Mo3Rh2Pt [P4/mmm] by HSE12s -> mean density of states in a window of roughly ±0.2 eV centred on EF 0.424 states/eV per atom
Cs4Cu4Te3Se [Cm], ε_[100] = -1.5%, uniaxial by PBEsol -> E(ε) − E(0) 0.488 meV/atom, σ (uniaxial, tension positive) -0.263 GPa
Fr2LuAgBr6 [Fm-3m] by PBEsol -> V/N 33.7 A^3/atom
VInF3 [Pm-3m] by r2SCAN -> magnetic moment 0.00 μB/atom
Zn4S2SeTe [Cm] by r2SCAN -> bulk modulus B 65 GPa
In2PdClBr3 [Amm2] by r²SCAN+SOC -> V/N 33.2 A^3/atom
ScAg2Ga2 [I4/mmm], constrained to the YAg2Ga2 lattice by HSE12s (remark: without LO-TO splitting) -> top zone-centre optical mode 261 cm⁻¹
PbO2 [Pnnm], at 4.5 GPa by PBEsol -> lowest optical-branch frequency at the BZ center (negative for an imaginary mode) 86.99 cm⁻¹
ordered PdGe0.5Si0.5 [Pmc21], constrained to the Ni2GeSi lattice by PBEsol -> electrical resistivity at 300 K 8.4 μΩ cm
NiCu2 [I4/mmm] by HSE06 (remark: without LO-TO splitting) -> top zone-centre optical mode 244 cm⁻¹
ordered In0.2Al0.8N [I-4] by PBEsol -> electron band mass 0.26 m_0
ordered ScSi0.5Ge0.5 [Amm2] by MS2 (remark: doubtful: it includes the strain energy of another functional's geometry) -> ΔEf -0.83 eV atom⁻¹
V3CN2 [Ima2], constrained to the Ta3CN2 lattice by PBEsol+DMFT -> largest long-lived d-shell local moment in the paramagnetic state 0.156 Bohr magnetons, max. instantaneous d moment 1.775 Bohr magnetons, mass enhancement factor 1.313
ordered PtCd0.5Zn0.5 [Pmmm] by PET-OMAD-S (machine-learned potential) -> ΔEf -0.42 eV atom⁻¹
PbFCl-type BaFBr by vdW-DF-C09 -> V/N 24.7 A^3/atom; vs expt.: volume = 25.20 Å³/atom (diffraction)
ordered Ge0.25Si0.75 [Pmmn] by SCAN0 -> computed energy band gap 1.83 eV
InGa2TeSe2 [P3m1], +2.4% equibiaxial strain in (0001) by MACE-MPA-0+D3(BJ) (machine-learned potential) -> lowest optical-branch frequency at the BZ center (negative for an imaginary mode) 17.25 cm⁻¹
CaTiIr2Ge [I-4m2] by optPBE-vdW -> computed energy band gap 0.00 eV
β-cristobalite SiO2 [I-42d], +1.6% (001) biaxial strain, out-of-plane dimension fixed by MACE-MPA-0 (machine-learned potential) -> E(ε) − E(0) 1.256 meV/atom, average in-plane stress (σxx + σyy)/2 (tensile > 0) 0.793 GPa
Ba3LaO4 [C2/m] by r2SCAN -> computed energy band gap 0.00 eV
MgNiO2 [I41/amd] by PBEsol (remark: not the ground state) -> magnetic moment 0.43 μB/atom
Cs2MgH4 [I4/mmm], ε = +1.6% along [100], all other strain components zero by AM05 -> E(ε) − E(0) 0.577 meV/atom, σ (uniaxial, tension positive) 0.567 GPa
CaCdZnS3 [Cm] by PET-OMAD-S (machine-learned potential) -> V/N 24.3 A^3/atom
As4Se3SBr4 [Cm] by HSE06+D3 -> V/N 27.6 A^3/atom